crystal, symmetry, system, theory, result, experimental value
scheelite-type LuVO4, -, +2.4% uniaxial strain along [100], hybrid DFT (HSE06), calculated smallest direct gap 4.045 eV, unstrained LuVO4 (I41/amd): band gap 3.79 eV (normal-incidence reflectance maximum)
Pb2Hg2S3Te, R3m, -, hybrid DFT (HSE06), calculated smallest direct gap 1.126 eV, -
Zr2N2Te, "Immm, No. 71", +2% biaxial strain in the (001) plane, r2SCANh, calculated smallest direct gap 1.307 eV; median energy of optical transitions 4.846 eV, -
As8SeS5Te6, "Pm, No. 6", -, HSE06+D3(BJ), calculated smallest direct gap 0.741 eV, -
C10H4F2O2S, "Pnma, No. 62", at 3 GPa, DFT-LDA, calculated smallest direct gap 3.262 eV, -
CaLa2SiO6, "R-3, No. 148", -, DD-r2SCANH, calculated smallest direct gap 7.239 eV, -
hexagonal LiO, "P6_3/mmc, No. 194", started as P63/mmc, hybrid DFT (HSE06), calculated smallest direct gap 4.383 eV, "optical gap 3.0 eV (powder, 295 K, UV/Vis diffuse reflectance)"
Li3Nb2S11, "C2/c, No. 15", -, hybrid DFT (HSE06), calculated smallest direct gap 1.977 eV; harmonic average of the effective mass of holes over crystal directions 1.372 m_0, -
SrCaZnP2, Cmc21, -, PBEsol0, calculated smallest direct gap 2.446 eV, -
C3S2, "Cmce, No. 64", +3% shear strain between [100] and [010], r2SCAN+D3(BJ), calculated smallest direct gap 2.085 eV, -
TlSnSbBr6, P312, -, DD-r2SCANH, calculated smallest direct gap 3.452 eV, -
B6As5Sb, "Pm, No. 6", -, DFT (PBEsol), calculated smallest direct gap 1.022 eV, -